{"compound": "La3Ti3Al2C2", "space_group": "Fmmm", "method": "HSE06", "formation enthalpy [eV/atom]": -0.2}
{"compound": "ordered CdS0.75Se0.125Te0.125", "space_group": "R3m", "system": "[0001] axis strained uniaxially by -1%", "method": "r²SCAN", "volume per atom [A^3/atom]": 27}
{"compound": "Pd5SbGe", "space_group": "P4/mmm", "method": "optB88-vdW", "mean density of states in a window of roughly ±0.2 eV centred on EF [states/eV per atom]": 0.394}
{"compound": "PdPt5Ag2", "space_group": "Immm", "system": "[001] axis strained uniaxially by +1.6%", "method": "rMS-RPBEl", "mean density of states in a window of roughly ±0.2 eV centred on EF [states/eV per atom]": 0.929, "strain energy per atom [meV/atom]": 1.860, "tension-positive uniaxial stress [GPa]": 2.518}
{"compound": "YScZnAg", "space_group": "P4mm", "method": "TPSS", "mean density of states in a window of roughly ±0.2 eV centred on EF [states/eV per atom]": 0.980, "average vF [10⁵ m/s]": 2.509}
{"compound": "NbWSSe3", "space_group": "P3m1", "system": "at 8 GPa", "method": "GFN1-xTB (tight binding)", "lowest ω_opt(Γ) (< 0 if imaginary) [cm^-1]": 42.69}
{"compound": "LiAl2", "space_group": "Fm-3m", "method": "HSE06", "volume per atom [A^3/atom]": 18}
{"compound": "W2TiSi2C5", "space_group": "R3m", "method": "r²SCAN", "formation enthalpy [eV/atom]": 0.1}
{"compound": "RuO2 (ruthenium oxide)", "space_group": "Pnnm", "system": "at the lattice parameters of RuN2", "method": "r²SCAN", "mean density of states in a window of roughly ±0.4 eV centred on EF [states/eV per atom]": 0.618, "maximum zone-centre vibrational frequency of the computational cell [cm^-1]": 821.0}
{"compound": "PtTe", "space_group": "R-3m", "system": "-0.8% biaxial strain in the (0001) plane", "method": "LDA (VWN)", "mean density of states in a window of roughly ±0.2 eV centred on EF [states/eV per atom]": 0.466, "average vF [10⁵ m/s]": 7.948}
{"compound": "K2H2TeS", "space_group": "Cm", "method": "r²SCAN", "maximum zone-centre vibrational frequency of the computational cell [cm^-1]": 4234}
{"compound": "rutile-type iridium(IV) oxide", "experiment": "resistivity 30 μΩ cm (295 K)", "method": "r²SCAN", "room-temperature resistivity [μΩ-cm]": 8}